compound	space group	case	theory	remark	result	lab value
Rb7TlGe7SiTe12	P1, No. 1	-	HSE06 hybrid DFT	-	calculated E_g (direct) 2.09 eV; calculated fundamental gap including spin–orbit effects 1.92 eV	-
LaTiSbS6	P-1, No. 2	-	r²SCAN+rVV10	-	ΔE_f -1.22 eV atom⁻¹	-
Sr5CoP4	C2/m, No. 12	-	r2SCAN meta-GGA	-	ΔE_f -1.08 eV atom⁻¹	-
AlV2O4	I41md, No. 109	-	HSE06 hybrid DFT	-	cell volume per atom 10.0 A^3/atom	AlV2O4 (Fd-3m): volume 9.82 Å³/atom (diffraction)
Fe2Be	Cmcm	-	GGA-PBEsol	-	rigidity modulus 87 GPa; E-modulus 226 GPa	-
Mg2CoB2	Pbam, No. 55	-	r2SCAN meta-GGA	-	rigidity modulus 73.2 GPa; E-modulus 172 GPa	-
Tc2SBr2Cl4	C2/m, No. 12	(10-1) facet	r²SCAN+rVV10	-	E_vac − E_F 6.55 eV	-
Ir2AsO5	Pnma, No. 62	-	r2SCAN meta-GGA	-	ΔE_f -0.89 eV atom⁻¹	-
SrMo6Se5S	Pm	-	r²SCAN+rVV10	-	rigidity modulus 29 GPa; E-modulus 74 GPa	-
Hf4FeSi	P4/mcc, No. 124	-	r2SCAN meta-GGA	-	maximum atomic magnetic moment μ_max 2.10 μ_B; μ_0M_s 0.09 T; magnitude of the spin polarisation P at the Fermi energy 10 %; E(lowest non-FM order) − E(FM) 33 meV per magnetic atom	-
La2FeGa6	Fm-3m	-	r2SCAN meta-GGA	-	net magnetization 0.28 μB/atom	-
ZnCN2	R3m	-	r²SCAN+rVV10	-	cell volume per atom 12.1 A^3/atom	ZnCN2 (I-42d): volume 13.16 Å³/atom (293 K, diffraction)
Ba2NiIrO6	R-3m	-	r2SCAN meta-GGA	-	rigidity modulus 43 GPa; E-modulus 115 GPa	-
PdAu	I41/amd, No. 141	-	r2SCAN meta-GGA	-	net magnetization 0.00 μB/atom	-
Mg17In10O28(O2)4	Cm, No. 8	-	r2SCAN meta-GGA	-	D_calc 5.03 g/cm3; energy of cohesion 4.72 eV atom⁻¹	-
LiCrO2	C2/c, No. 15	-	r²SCAN+U	not an altermagnet	spin polarisation of the current along its most favourable direction 0.00 %; max. AM spin splitting 0.00 eV; mean altermagnetic spin-splitting energy ⟨ΔE⟩ 0.000 eV	-
Zr2FeZn	Fm-3m, No. 225	-	r2SCAN meta-GGA	-	rigidity modulus 44 GPa; E-modulus 117 GPa	-
NiAs-type RhBi	-	-	r2SCAN meta-GGA	-	net magnetization 0.00 μB/atom	-
TiSbCO5	C2/m	-	r²SCAN+U+rVV10	-	ΔE_f -1.99 eV atom⁻¹	-
Mg4(BH4)(BO3)2F	C2, No. 5	-	r²SCAN+rVV10	-	calculated band gap 5.30 eV	-
MnInO(AsO4)	P-1, No. 2	-	r²SCAN+U+rVV10	-	ΔE_f -1.79 eV atom⁻¹	-
AgBi2SbO6	P21/c, No. 14	-	r²SCAN+rVV10	-	net magnetization 0.00 μB/atom	-
Sb	Cmce, No. 64	-	r²SCAN+D4	-	D_calc 6.25 g/cm3; decomposition energy (negative if stable) 40 meV atom⁻¹; N(E_F) 0.07 per eV per atom	Sb (R-3m): density 6.62 g/cm³ (as-cast)
Mn2TiSi	Fm-3m	double counting: fixed, bands: pbesol, kelvin: 600	PBEsol+DMFT at 600 K with a fixed double counting	-	magnetic-ion share of the DMFT DOS at the gap edge where that share is smaller (0 if gapless or if a wide band sets the gap) 0.00 %	-